Relaxed structures from a DFT study of interstitial Fe in BP (F-43m)

They can include metastable forms and reference structures, such as a clean host or a free molecule. Learned potentials proposed many of the starting structures, and made any amorphous part.

A periodic cell (B64FeP64, charge +1, net moment 3 μB), relaxed in r2SCAN:
129
Lattice="-9.0723 0 9.0723 0 9.0723 9.0723 -9.0723 9.0723 0" pbc="T T T"
B 0.001 0.002 0.001
B -4.526 4.526 0.014
B -6.816 6.816 0.016
B -2.261 0.007 2.262
B -4.532 2.273 2.266
B -0.002 2.267 2.266
B -6.803 4.538 2.272
B -2.272 4.53 2.269
B -9.067 6.81 2.267
B -4.538 6.802 2.272
B -6.809 9.07 2.27
P -3.403 3.401 3.408
P -5.67 5.669 3.408
P -7.937 7.938 3.409
P -10.204 10.208 3.402
B -4.516 0.027 4.514
B -6.804 2.27 4.538
B -9.07 4.537 4.537
B -4.536 4.536 4.54
B -0.014 4.525 4.523
B -11.314 6.824 4.515
B -6.804 6.803 4.539
B -2.271 6.804 4.538
B -9.071 9.076 4.536
B -4.536 9.069 4.539
B -11.337 11.341 4.536
B -6.816 11.326 4.523
P -5.672 3.404 5.671
P -7.935 5.667 5.671
P -3.404 5.671 5.671
P -10.196 7.943 5.669
P -5.668 7.934 5.671
P -12.469 10.216 5.67
P -7.94 10.197 5.673
P -10.214 12.472 5.673
B -6.818 0.022 6.819
B -9.072 2.269 6.809
B -4.538 2.271 6.803
B -11.318 4.523 6.818
B -6.804 4.536 6.807
B -2.272 4.538 6.805
B -9.069 6.802 6.803
B -4.535 6.804 6.808
B -0.013 6.817 6.817
B -13.552 6.863 6.813
B -11.338 9.074 6.797
B -6.803 9.067 6.805
B -2.269 9.073 6.81
B -9.084 11.329 6.799
B -4.525 11.328 6.816
B -6.879 13.537 6.872
P -7.937 3.403 7.941
P -10.199 5.671 7.944
P -5.67 5.67 7.938
P -7.938 7.934 7.939
P -3.403 7.938 7.94
P -14.741 10.214 7.945
P -10.212 10.201 7.941
P -5.673 10.199 7.942
P -12.477 12.475 7.938
P -10.213 14.741 7.944
P -12.46 7.953 7.961
P -7.979 12.435 7.977
B -11.34 2.27 9.072
B -6.806 2.267 9.073
B -9.074 4.535 9.073
B -4.536 4.538 9.072
B -11.336 6.801 9.079
B -6.802 6.803 9.072
B -2.265 6.808 9.071
B -13.612 9.078 9.079
B -9.073 9.069 9.071
B -4.534 9.077 9.071
B -11.343 11.34 9.071
B -6.803 11.328 9.084
B -9.084 13.611 9.085
P -10.207 3.402 10.206
P -12.47 5.671 10.214
P -7.944 5.67 10.198
P -14.741 7.942 10.215
P -10.206 7.936 10.208
P -5.668 7.945 10.197
P -17.011 10.206 10.207
P -12.477 10.209 10.209
P -7.943 10.197 10.213
P -3.401 10.209 10.205
P -14.743 12.469 10.197
P -10.215 12.471 10.213
P -5.674 12.469 10.214
P -12.468 14.745 10.197
P -7.944 14.74 10.215
P -10.203 17.01 10.205
B -6.819 4.521 11.319
B -9.078 6.797 11.337
B -4.515 6.825 11.317
B -11.342 9.071 11.339
B -6.798 9.072 11.341
B -13.616 11.336 11.339
B -9.073 11.34 11.341
B -11.339 13.616 11.341
P -14.738 14.745 12.376
P -10.217 5.67 12.471
P -12.475 7.938 12.474
P -7.962 7.951 12.462
P -14.742 10.195 12.471
P -10.208 10.205 12.472
P -5.669 10.219 12.467
P -17.012 12.472 12.471
P -12.461 12.452 12.461
P -7.939 12.473 12.475
P -10.194 14.745 12.467
P -12.464 17.02 12.466
B -6.816 6.856 13.556
B -9.079 9.078 13.613
B -11.336 11.334 13.613
B -13.556 13.6 13.552
P -10.214 7.942 14.744
P -12.471 10.199 14.744
P -7.945 10.214 14.744
P -10.198 12.467 14.743
P -12.376 14.748 14.738
P -14.736 17.11 14.739
P -14.765 12.401 14.763
P -17.085 14.719 14.766
Fe -14.757 14.727 14.764
P -10.206 10.207 17.013
P -12.473 12.476 17.011
P -17.011 17.013 17.013
P -14.767 14.72 17.083

A periodic cell (B27FeP27, charge +2, net moment 4 μB), relaxed in HSE06 with forces of up to 0.10 eV/Å left:
55
Lattice="-6.8043 0 6.8043 0 6.8043 6.8043 -6.8043 6.8043 0" pbc="T T T"
B -0.041 2.252 2.252
B -2.291 4.533 2.274
B -4.572 6.785 2.252
P -3.424 3.401 3.395
P -5.689 5.665 3.398
P -7.963 7.94 3.398
B -2.292 2.27 4.534
B -4.555 4.532 4.534
B -6.826 6.802 4.521
B -4.574 0.016 4.561
B -6.809 2.251 4.56
B -0.038 4.55 4.56
B -9.031 4.597 4.572
B -2.274 6.786 4.56
B -4.622 9.009 4.573
P -5.687 3.404 5.663
P -7.932 5.698 5.697
P -3.427 5.662 5.663
P -10.224 7.944 5.663
P -5.721 7.907 5.697
P -7.965 10.202 5.663
B -4.575 2.25 6.788
B -6.823 4.523 6.809
B -2.273 4.551 6.788
B -9.107 6.805 6.809
B -4.545 6.8 6.808
B -0.021 6.803 6.811
B -6.829 9.083 6.809
B -2.274 9.056 6.82
B -4.574 11.353 6.82
P -10.228 10.205 7.827
P -7.964 3.405 7.935
P -10.224 5.663 7.936
P -5.714 5.693 7.917
P -12.498 7.935 7.932
P -7.938 7.913 7.917
P -3.428 7.941 7.936
P -5.688 10.2 7.936
P -7.958 12.475 7.932
B -4.589 4.563 9.014
B -9.063 9.043 9.015
B -6.826 6.803 9.087
B -2.275 6.82 9.057
B -4.556 9.073 9.078
B -6.808 11.353 9.056
P -7.962 5.665 10.199
P -10.234 7.834 10.212
P -5.69 7.94 10.199
P -12.598 10.2 10.211
Fe -10.228 10.205 10.238
P -7.858 10.21 10.211
P -10.223 12.576 10.212
P -7.957 7.934 12.473
P -12.5 12.476 12.473
P -10.228 10.205 12.566

A periodic cell (B27FeP27, charge +1, net moment 3 μB), relaxed in HSE06 with forces of up to 0.13 eV/Å left:
55
Lattice="-6.8043 0 6.8043 0 6.8043 6.8043 -6.8043 6.8043 0" pbc="T T T"
B -2.274 0.016 2.257
B -0.038 2.252 2.257
B -2.292 4.532 2.272
B -4.574 6.786 2.257
P -3.423 3.401 3.399
P -5.694 5.671 3.399
P -7.957 7.935 3.399
B -2.29 2.267 4.537
B -4.558 4.534 4.537
B -0.037 4.546 4.55
B -6.826 6.803 4.541
B -2.277 6.787 4.549
B -9.023 4.607 4.571
B -4.629 8.998 4.571
P -5.691 3.402 5.665
P -7.937 5.691 5.704
P -3.425 5.666 5.663
P -10.228 7.939 5.664
P -5.715 7.914 5.705
P -7.962 10.204 5.664
B -4.574 2.252 6.791
B -6.82 4.527 6.816
B -2.273 4.55 6.79
B -9.103 6.808 6.815
B -4.548 6.797 6.815
B -0.022 6.802 6.802
B -6.832 9.079 6.816
B -2.28 9.063 6.811
B -4.568 11.347 6.811
P -10.228 10.206 7.835
P -7.963 3.4 7.934
P -10.229 5.665 7.934
P -5.702 5.681 7.927
P -12.5 7.933 7.93
P -7.95 7.924 7.927
P -3.424 7.941 7.934
P -5.689 10.205 7.934
P -7.956 12.476 7.931
B -4.583 4.559 9.03
B -9.069 9.046 9.03
B -6.826 6.803 9.085
B -4.555 9.074 9.077
B -6.809 11.354 9.061
P -7.963 5.666 10.2
P -10.245 7.848 10.212
P -5.69 7.94 10.2
P -12.584 10.19 10.212
Fe -10.228 10.205 10.225
P -7.873 10.22 10.211
P -10.211 12.562 10.211
B -4.57 6.819 11.353
B -6.81 9.06 11.353
P -7.959 7.937 12.464
P -10.228 10.205 12.532
P -12.496 12.473 12.464

A periodic cell (B27FeP27, net moment 2 μB), relaxed in HSE06:
55
Lattice="-6.8043 0 6.8043 0 6.8043 6.8043 -6.8043 6.8043 0" pbc="T T T"
B -2.257 2.256 0.018
B -4.547 4.544 0.018
B -6.804 6.803 0.006
B -2.256 0.01 2.264
B -4.535 2.267 2.276
B -0.009 2.256 2.265
B -6.795 4.545 2.265
B -2.269 4.534 2.276
B -4.548 6.791 2.265
P -3.402 3.4 3.401
P -5.672 5.669 3.4
P -7.936 7.936 3.4
B -4.536 4.534 4.542
B -6.805 6.802 4.542
B -9.073 9.071 4.542
B -4.545 0.011 4.552
B -6.793 2.258 4.552
B -0.011 4.543 4.552
B -9.038 4.571 4.586
B -2.259 6.79 4.552
B -4.569 9.035 4.589
P -5.67 3.4 5.67
P -7.929 5.677 5.679
P -3.401 5.667 5.67
P -10.207 7.937 5.67
P -5.68 7.926 5.678
P -7.938 10.205 5.669
B -4.546 2.257 6.799
B -6.804 4.533 6.812
B -2.259 4.543 6.8
B -9.073 6.803 6.811
B -4.534 6.802 6.811
B -6.804 9.072 6.811
P -7.938 3.399 7.937
P -10.207 5.668 7.937
P -5.678 5.677 7.927
P -12.474 7.936 7.935
P -7.929 7.928 7.928
P -3.401 7.936 7.937
P -10.207 10.204 7.866
P -5.671 10.206 7.937
P -7.938 12.473 7.935
B -4.573 4.575 9.045
B -9.036 9.03 9.045
B -6.804 6.802 9.081
P -7.938 5.668 10.207
P -10.206 7.863 10.201
P -5.67 7.937 10.206
P -12.545 10.205 10.201
Fe -10.205 10.206 10.189
P -7.867 10.204 10.202
P -10.206 12.547 10.201
P -7.939 7.937 12.471
P -10.207 10.203 12.549
P -12.474 12.472 12.472

A periodic cell (B27FeP27, charge -1, net moment 1 μB), relaxed in HSE06:
55
Lattice="-6.8043 0 6.8043 0 6.8043 6.8043 -6.8043 6.8043 0" pbc="T T T"
B -6.804 6.802 0.009
B -2.268 0.005 2.267
B -4.535 2.265 2.271
B -0.012 2.264 2.267
B -6.792 4.536 2.267
B -2.268 4.535 2.271
B -4.537 6.795 2.267
P -3.402 3.4 3.398
P -5.67 5.672 3.399
P -7.938 7.932 3.399
B -4.535 4.534 4.544
B -6.804 6.803 4.544
B -9.074 9.071 4.543
B -6.789 2.261 4.555
B -0.015 4.54 4.555
B -9.025 4.574 4.602
B -11.343 6.811 4.553
B -2.265 6.794 4.553
B -4.583 9.031 4.602
P -5.664 3.402 5.678
P -7.933 5.675 5.663
P -3.402 5.664 5.676
P -10.206 7.941 5.676
P -5.676 7.93 5.664
P -7.945 10.203 5.678
B -6.807 4.541 6.805
B -9.066 6.801 6.807
B -4.542 6.803 6.807
B -11.338 9.072 6.816
B -6.802 9.064 6.805
B -2.272 9.074 6.803
B -9.074 11.337 6.816
B -4.532 11.335 6.803
P -7.942 3.402 7.923
P -10.205 5.667 7.925
P -5.677 5.674 7.925
P -12.473 7.94 7.94
P -7.931 7.931 7.925
P -3.403 7.938 7.925
P -10.206 10.204 7.92
P -5.666 10.203 7.923
P -7.94 12.469 7.941
B -4.592 4.59 9.064
B -6.804 6.803 9.07
B -9.017 9.014 9.064
P -7.94 5.671 10.205
P -10.2 7.883 10.202
P -5.668 7.934 10.205
P -12.539 10.21 10.208
Fe -10.206 10.205 10.187
P -7.873 10.2 10.208
P -10.212 12.526 10.202
P -7.94 7.94 12.471
P -10.206 10.204 12.49
P -12.472 12.469 12.471

A periodic cell (B27FeP27, charge +4), relaxed in HSE06:
55
Lattice="-6.8043 0 6.8043 0 6.8043 6.8043 -6.8043 6.8043 0" pbc="T T T"
B -4.556 6.791 2.237
P -3.402 3.4 3.414
P -5.669 5.663 3.416
P -7.94 7.941 3.416
B -2.272 2.271 4.529
B -4.532 4.53 4.529
B -6.804 6.802 4.507
B -4.557 0.013 4.556
B -6.791 2.245 4.555
B -9.004 4.6 4.553
B -0.013 4.555 4.555
B -2.247 6.787 4.555
B -4.604 9.003 4.551
P -5.666 3.402 5.681
P -7.911 5.696 5.717
P -3.403 5.663 5.682
P -10.205 7.942 5.682
P -5.697 7.91 5.716
P -7.942 10.204 5.681
B -4.553 2.25 6.797
B -6.8 4.523 6.796
B -2.251 4.55 6.798
B -9.084 6.808 6.797
B -4.524 6.797 6.797
B 0 6.803 6.804
B -6.809 9.083 6.796
P -7.94 3.407 7.949
P -10.201 5.664 7.948
P -5.691 5.689 7.93
P -12.48 7.93 7.939
P -7.916 7.916 7.931
P -3.406 7.941 7.949
P -10.206 10.204 7.874
P -5.668 10.199 7.948
P -7.932 12.48 7.938
B -6.812 2.247 9.04
B -4.571 4.573 9.011
B -2.248 6.812 9.041
B -9.04 9.03 9.009
B -6.798 11.357 9.041
B -9.073 4.533 9.061
B -6.804 6.802 9.084
B -4.535 9.072 9.061
P -7.94 5.665 10.218
P -10.213 7.85 10.225
P -5.668 7.94 10.217
P -12.556 10.197 10.229
Fe -10.206 10.204 10.232
P -7.857 10.214 10.231
P -10.2 12.559 10.226
P -7.93 7.926 12.487
P -12.483 12.483 12.487
P -10.205 10.206 12.565
B -9.053 9.052 13.602
B -11.359 11.357 13.602

A periodic cell (B27FeP27, charge -2), relaxed in HSE06:
55
Lattice="-6.8043 0 6.8043 0 6.8043 6.8043 -6.8043 6.8043 0" pbc="T T T"
B -6.804 6.801 0.006
B -4.537 2.264 2.273
B -6.809 4.528 2.28
B -2.267 4.536 2.273
B -9.077 6.797 2.28
B -4.532 6.806 2.28
B -6.799 9.076 2.281
P -3.402 3.4 3.402
P -5.676 5.673 3.402
P -7.933 7.931 3.401
B -6.808 2.273 4.539
B -4.537 4.537 4.546
B -11.335 6.799 4.538
B -2.272 6.804 4.539
B -9.071 9.068 4.546
B -6.8 11.33 4.539
B -9.023 4.583 4.62
B -6.803 6.803 4.552
B -4.576 9.015 4.617
P -5.673 3.4 5.673
P -7.938 5.669 5.662
P -3.401 5.672 5.674
P -10.208 7.934 5.674
P -5.669 7.938 5.662
P -7.935 10.205 5.674
B -9.079 2.275 6.803
B -6.807 4.548 6.808
B -9.059 6.801 6.808
B -4.549 6.806 6.807
B -11.336 9.077 6.816
B -6.802 9.058 6.809
B -9.077 11.333 6.816
B -4.527 11.328 6.802
P -7.934 3.4 7.93
P -10.207 5.671 7.929
P -5.673 5.672 7.927
P -12.471 7.94 7.941
P -7.938 7.936 7.93
P -3.401 7.933 7.929
P -10.207 10.206 7.934
P -5.674 10.204 7.93
P -7.942 12.467 7.941
B -4.597 4.6 9.043
B -6.805 6.803 9.063
B -9.018 9.008 9.051
P -7.935 5.67 10.208
P -10.202 7.927 10.2
P -5.673 7.935 10.208
P -12.479 10.211 10.196
Fe -10.211 10.216 10.191
P -7.933 10.2 10.2
P -10.212 12.48 10.197
P -7.944 7.943 12.467
P -10.204 10.203 12.473
P -12.467 12.464 12.466

A periodic cell (B27FeP27, charge +3, net moment 5 μB), relaxed in HSE06:
55
Lattice="-6.8043 0 6.8043 0 6.8043 6.8043 -6.8043 6.8043 0" pbc="T T T"
B -2.267 2.245 0.022
B -0.037 2.255 2.249
B -2.291 4.534 2.27
B -4.573 6.787 2.253
P -3.423 3.401 3.396
P -5.687 5.66 3.401
P -7.965 7.945 3.401
B -2.295 2.271 4.53
B -4.553 4.53 4.53
B -6.826 6.803 4.506
B -4.58 0.021 4.563
B -6.806 2.246 4.563
B -9.053 4.571 4.578
B -0.041 4.556 4.563
B -2.268 6.781 4.563
B -4.6 9.034 4.579
P -5.685 3.407 5.664
P -7.935 5.694 5.691
P -3.428 5.659 5.667
P -10.224 7.947 5.667
P -5.718 7.911 5.691
P -7.967 10.199 5.663
B -4.577 2.253 6.793
B -6.827 4.52 6.798
B -2.27 4.549 6.792
B -9.109 6.801 6.797
B -4.543 6.804 6.797
B -0.022 6.803 6.816
B -6.825 9.086 6.798
B -4.581 11.361 6.826
P -10.228 10.205 7.834
P -7.963 3.407 7.942
P -10.223 5.666 7.942
P -5.721 5.7 7.905
P -12.498 7.935 7.939
P -7.931 7.906 7.904
P -3.429 7.94 7.942
P -5.689 10.198 7.942
P -7.959 12.475 7.939
B -4.613 4.584 9.015
B -9.04 9.022 9.015
B -6.826 6.803 9.081
B -2.275 6.819 9.057
B -4.557 9.071 9.075
B -6.811 11.351 9.054
P -7.962 5.665 10.202
P -10.216 7.825 10.206
P -5.69 7.94 10.202
P -12.607 10.217 10.205
Fe -10.228 10.205 10.215
P -7.85 10.193 10.204
P -10.241 12.584 10.206
P -7.954 7.93 12.481
P -12.502 12.481 12.481
P -10.228 10.205 12.605

A periodic cell (B27FeP27, charge +2), relaxed in HSE06 with forces of up to 0.18 eV/Å left:
55
Lattice="-6.8043 0 6.8043 0 6.8043 6.8043 -6.8043 6.8043 0" pbc="T T T"
B -0.034 2.243 2.247
B -4.58 6.788 2.246
B -2.292 4.532 2.274
P -3.423 3.402 3.398
P -5.693 5.667 3.402
P -7.961 7.936 3.402
B -2.292 2.269 4.536
B -4.556 4.532 4.537
B -6.818 6.811 4.531
B -9.046 4.587 4.596
B -0.031 4.555 4.557
B -2.268 6.79 4.558
B -4.614 9.01 4.561
P -5.69 3.405 5.664
P -7.925 5.705 5.684
P -3.428 5.667 5.663
P -10.224 7.94 5.664
P -5.711 7.922 5.696
P -7.961 10.202 5.663
B -4.575 2.25 6.798
B -6.828 4.524 6.802
B -2.27 4.555 6.794
B -9.106 6.803 6.803
B -4.542 6.805 6.806
B -0.023 6.8 6.811
B -2.272 9.047 6.819
B -6.826 9.088 6.808
B -4.58 11.355 6.817
P -7.961 3.405 7.935
P -10.222 5.666 7.934
P -5.714 5.691 7.909
P -12.501 7.931 7.925
P -7.94 7.917 7.912
P -3.428 7.937 7.94
P -10.228 10.209 7.858
P -5.692 10.201 7.94
P -7.958 12.475 7.93
B -4.601 4.588 9.018
B -9.046 9.03 9.015
B -6.826 6.804 9.091
B -2.274 6.807 9.061
B -4.555 9.074 9.081
B -6.822 11.355 9.059
P -7.961 5.666 10.198
P -10.237 7.852 10.212
P -5.69 7.94 10.2
P -12.574 10.202 10.204
Fe -10.239 10.18 10.205
P -7.891 10.2 10.218
P -10.237 12.543 10.213
B -4.579 6.816 11.365
B -6.814 9.05 11.365
P -7.953 7.929 12.478
P -12.503 12.479 12.478
P -10.198 10.232 12.553

A periodic cell (B27FeP27, charge +2, net moment 2 μB), relaxed in HSE06 with forces of up to 0.12 eV/Å left:
55
Lattice="-6.8043 0 6.8043 0 6.8043 6.8043 -6.8043 6.8043 0" pbc="T T T"
B -0.041 2.244 2.244
B -4.58 6.784 2.243
B -2.292 4.532 2.269
P -3.424 3.401 3.401
P -5.693 5.669 3.408
P -7.96 7.935 3.408
B -2.291 2.268 4.531
B -4.556 4.533 4.531
B -0.037 4.546 4.544
B -6.825 6.803 4.531
B -2.276 6.787 4.543
B -9.015 4.613 4.56
B -4.636 8.994 4.554
P -5.691 3.406 5.667
P -7.932 5.696 5.722
P -3.427 5.667 5.666
P -10.224 7.938 5.666
P -5.717 7.913 5.72
P -7.962 10.2 5.667
B -4.577 2.248 6.779
B -6.819 4.524 6.813
B -2.272 4.552 6.781
B -9.106 6.809 6.811
B -4.545 6.797 6.81
B -0.022 6.803 6.794
B -6.832 9.083 6.812
B -2.279 9.061 6.805
B -4.57 11.348 6.804
P -10.229 10.204 7.828
P -7.963 3.402 7.942
P -10.228 5.665 7.942
P -5.698 5.679 7.941
P -12.502 7.932 7.928
P -7.953 7.929 7.941
P -3.425 7.94 7.943
P -5.689 10.204 7.943
P -7.955 12.478 7.927
B -4.571 4.543 9.018
B -2.269 6.819 9.049
B -9.083 9.061 9.019
B -6.809 11.36 9.049
B -6.826 6.803 9.081
B -4.555 9.074 9.073
P -7.962 5.665 10.203
P -10.258 7.84 10.223
P -5.69 7.94 10.202
P -12.592 10.178 10.22
Fe -10.227 10.206 10.246
P -7.865 10.232 10.224
P -10.199 12.569 10.226
B -4.572 6.818 11.348
B -6.81 9.058 11.348
P -7.96 7.936 12.468
P -10.225 10.208 12.548
P -12.498 12.473 12.468

A periodic cell (B27FeP27, charge +1, net moment 1 μB), relaxed in HSE06 with forces of up to 0.16 eV/Å left:
55
Lattice="-6.8043 0 6.8043 0 6.8043 6.8043 -6.8043 6.8043 0" pbc="T T T"
B -2.272 2.253 0.023
B -0.025 2.249 2.259
B -2.29 4.532 2.276
B -4.574 6.793 2.257
P -3.424 3.401 3.399
P -5.697 5.669 3.4
P -7.956 7.937 3.399
B -2.289 2.268 4.536
B -4.559 4.534 4.536
B -6.828 6.802 4.54
B -0.026 4.548 4.552
B -9.06 4.583 4.596
B -2.272 6.791 4.552
B -4.599 9.026 4.597
P -5.697 3.404 5.66
P -7.945 5.688 5.693
P -3.427 5.671 5.659
P -10.227 7.936 5.659
P -5.714 7.919 5.693
P -7.956 10.204 5.659
B -4.575 2.251 6.781
B -6.825 4.528 6.81
B -2.273 4.551 6.781
B -9.106 6.806 6.811
B -4.549 6.803 6.809
B -0.02 6.801 6.807
B -6.83 9.079 6.811
B -4.57 11.351 6.826
P -10.23 10.207 7.829
P -7.955 3.401 7.941
P -10.226 5.668 7.939
P -5.704 5.682 7.92
P -12.495 7.935 7.926
P -7.947 7.922 7.922
P -3.426 7.937 7.939
P -5.694 10.204 7.938
P -7.961 12.475 7.926
B -4.582 4.565 9.015
B -9.071 9.041 9.011
B -6.826 6.802 9.084
B -2.271 6.815 9.061
B -4.557 9.073 9.08
B -6.822 11.355 9.06
P -7.958 5.665 10.201
P -10.239 7.859 10.217
P -5.693 7.939 10.2
P -12.563 10.198 10.21
Fe -10.221 10.199 10.188
P -7.893 10.217 10.215
P -10.221 12.551 10.207
B -4.573 6.814 11.355
B -6.821 9.056 11.355
P -7.958 7.934 12.475
P -12.494 12.474 12.473
P -10.228 10.2 12.558

A periodic cell (B27FeP27, charge +2, net moment 4 μB), relaxed in DD-RSH-CAM with forces of up to 0.21 eV/Å left:
55
Lattice="-6.8043 0 6.8043 0 6.8043 6.8043 -6.8043 6.8043 0" pbc="T T T"
B -2.271 2.249 0.022
B -2.272 0.02 2.252
B -0.044 2.249 2.252
B -2.292 4.532 2.275
B -6.804 4.552 2.252
B -4.575 6.781 2.252
P -3.424 3.401 3.395
P -5.69 5.666 3.399
P -7.962 7.939 3.399
B -2.292 2.27 4.534
B -4.555 4.531 4.534
B -6.826 6.802 4.524
B -4.577 0.02 4.564
B -6.806 2.248 4.564
B -9.025 4.603 4.583
B -0.042 4.553 4.564
B -2.271 6.782 4.564
B -4.627 9.004 4.583
P -5.687 3.406 5.663
P -7.928 5.702 5.698
P -3.429 5.663 5.662
P -10.222 7.943 5.662
P -5.725 7.904 5.698
P -7.965 10.2 5.663
B -4.579 2.247 6.784
B -6.825 4.523 6.809
B -2.269 4.554 6.785
B -9.107 6.804 6.809
B -4.545 6.802 6.809
B -0.021 6.803 6.812
B -6.827 9.084 6.809
B -4.577 11.356 6.826
P -10.228 10.205 7.813
P -7.964 3.406 7.936
P -10.223 5.663 7.936
P -5.718 5.698 7.909
P -12.498 7.935 7.933
P -7.934 7.909 7.909
P -3.43 7.941 7.937
P -5.688 10.2 7.937
P -7.957 12.475 7.932
B -4.597 4.572 9.008
B -9.055 9.034 9.008
B -6.826 6.803 9.088
B -4.555 9.074 9.079
P -7.962 5.665 10.197
P -10.232 7.823 10.21
P -5.69 7.94 10.196
P -12.609 10.202 10.209
Fe -10.228 10.205 10.229
P -7.847 10.208 10.209
P -10.225 12.587 10.21
P -7.957 7.933 12.475
P -12.5 12.476 12.475
P -10.228 10.205 12.577

A periodic cell (B27FeP27, charge +1, net moment 3 μB), relaxed in DD-RSH-CAM with forces of up to 0.22 eV/Å left:
55
Lattice="-6.8043 0 6.8043 0 6.8043 6.8043 -6.8043 6.8043 0" pbc="T T T"
B -2.271 0.019 2.256
B -0.041 2.249 2.256
B -2.293 4.531 2.272
B -6.806 4.552 2.256
B -4.577 6.784 2.256
P -3.423 3.401 3.399
P -5.695 5.672 3.399
P -7.957 7.935 3.399
B -2.29 2.267 4.537
B -4.558 4.534 4.536
B -6.826 6.803 4.543
B -0.04 4.549 4.552
B -9.02 4.609 4.576
B -2.275 6.784 4.552
B -4.633 8.996 4.576
P -5.691 3.403 5.664
P -7.935 5.693 5.705
P -3.426 5.666 5.662
P -10.226 7.939 5.663
P -5.718 7.912 5.705
P -7.961 10.203 5.663
B -4.577 2.249 6.787
B -6.821 4.526 6.817
B -2.27 4.553 6.786
B -9.104 6.808 6.816
B -4.548 6.798 6.816
B -0.022 6.802 6.803
B -6.832 9.08 6.817
B -2.279 9.061 6.814
B -4.569 11.349 6.815
P -10.228 10.206 7.819
P -7.963 3.4 7.934
P -10.228 5.665 7.934
P -5.704 5.683 7.925
P -12.501 7.933 7.929
P -7.948 7.922 7.925
P -3.424 7.941 7.934
P -5.689 10.205 7.934
P -7.956 12.477 7.931
B -4.585 4.561 9.029
B -9.068 9.045 9.029
B -6.826 6.803 9.086
B -4.555 9.075 9.078
P -7.963 5.665 10.199
P -10.245 7.836 10.212
P -5.689 7.94 10.198
P -12.596 10.19 10.211
Fe -10.228 10.205 10.216
P -7.861 10.22 10.21
P -10.211 12.573 10.212
B -4.572 6.822 11.355
B -6.807 9.058 11.356
P -7.959 7.938 12.465
P -10.229 10.204 12.539
P -12.496 12.473 12.465

A periodic cell (B27FeP27, net moment 2 μB), relaxed in DD-RSH-CAM:
55
Lattice="-6.8043 0 6.8043 0 6.8043 6.8043 -6.8043 6.8043 0" pbc="T T T"
B -2.258 2.257 0.02
B -4.546 4.544 0.02
B -6.804 6.802 0.007
B -2.256 0.011 2.266
B -4.535 2.267 2.276
B -0.01 2.256 2.267
B -6.794 4.545 2.266
B -2.269 4.533 2.276
B -4.548 6.79 2.266
P -3.402 3.4 3.402
P -5.672 5.669 3.396
P -7.936 7.936 3.396
B -4.536 4.534 4.543
B -6.804 6.802 4.539
B -9.072 9.071 4.542
B -4.544 0.011 4.552
B -6.792 2.259 4.552
B -0.012 4.542 4.552
B -9.035 4.573 4.589
B -2.26 6.79 4.552
B -4.573 9.032 4.59
P -5.67 3.397 5.669
P -7.925 5.681 5.681
P -3.399 5.668 5.669
P -10.209 7.937 5.669
P -5.683 7.924 5.681
P -7.938 10.207 5.669
B -4.545 2.258 6.798
B -6.804 4.53 6.812
B -2.259 4.542 6.798
B -9.077 6.802 6.812
B -4.532 6.802 6.812
B -6.804 9.075 6.812
P -7.937 3.396 7.938
P -10.211 5.669 7.938
P -5.68 5.678 7.925
P -12.474 7.937 7.935
P -7.928 7.927 7.925
P -3.398 7.936 7.937
P -10.206 10.204 7.857
P -5.671 10.209 7.938
P -7.939 12.472 7.936
B -4.574 4.575 9.042
B -9.035 9.03 9.042
B -6.804 6.803 9.082
P -7.938 5.668 10.208
P -10.207 7.855 10.199
P -5.67 7.937 10.208
P -12.552 10.205 10.199
Fe -10.206 10.205 10.191
P -7.86 10.205 10.199
P -10.205 12.554 10.199
P -7.94 7.938 12.472
P -12.473 12.471 12.471
P -10.207 10.204 12.557

A periodic cell (B27FeP27, charge -1, net moment 3 μB), relaxed in DD-RSH-CAM:
55
Lattice="-6.8043 0 6.8043 0 6.8043 6.8043 -6.8043 6.8043 0" pbc="T T T"
B -2.259 2.259 0.024
B -4.545 4.542 0.024
B -6.804 6.803 0.01
B -2.264 0.011 2.267
B -4.537 2.265 2.279
B -0.011 2.262 2.267
B -6.793 4.538 2.267
B -2.267 4.535 2.279
B -4.54 6.79 2.267
P -3.402 3.4 3.394
P -5.668 5.666 3.393
P -7.94 7.939 3.393
B -4.534 4.532 4.544
B -6.804 6.802 4.538
B -9.074 9.073 4.545
B -4.549 0.013 4.553
B -6.791 2.255 4.554
B -0.013 4.546 4.554
B -9.038 4.567 4.602
B -2.255 6.787 4.553
B -4.57 9.038 4.602
P -5.67 3.398 5.666
P -7.926 5.68 5.674
P -3.399 5.667 5.666
P -10.209 7.938 5.666
P -5.682 7.925 5.674
P -7.938 10.207 5.665
B -4.541 2.263 6.799
B -6.805 4.533 6.812
B -2.263 4.538 6.799
B -9.073 6.803 6.812
B -4.535 6.802 6.812
B -6.804 9.072 6.812
P -7.94 3.402 7.932
P -10.204 5.666 7.931
P -5.684 5.683 7.916
P -12.47 7.94 7.936
P -7.924 7.922 7.917
P -3.404 7.938 7.931
P -10.206 10.205 7.868
P -5.669 10.202 7.932
P -7.943 12.469 7.936
B -4.587 4.588 9.055
B -6.804 6.802 9.083
B -9.022 9.017 9.054
P -7.938 5.666 10.202
P -10.193 7.854 10.199
P -5.67 7.939 10.202
P -12.554 10.217 10.201
Fe -10.206 10.205 10.191
P -7.858 10.192 10.201
P -10.22 12.556 10.199
P -7.94 7.938 12.469
P -12.472 12.471 12.47
P -10.206 10.205 12.557
